compound  space group  system  functional  volume per atom [Å³/atom]  lab value
W₂Re  Cmmm, no. 65  -  GAM  15  -
MgPbSSe  C2/m, no. 12  -  r2SCAN meta-GGA  23  -
SO2  Aea2  at 3 GPa  HSE06+D3  15  SO2 (Aea2) at ambient pressure: volume 18.45 Å³/atom (143 K, diffraction)
In₃Ga₂P₂Sb₃  R3m, no. 160  -0.5% uniaxial deformation along [0001]  HSE06 hybrid DFT  29  -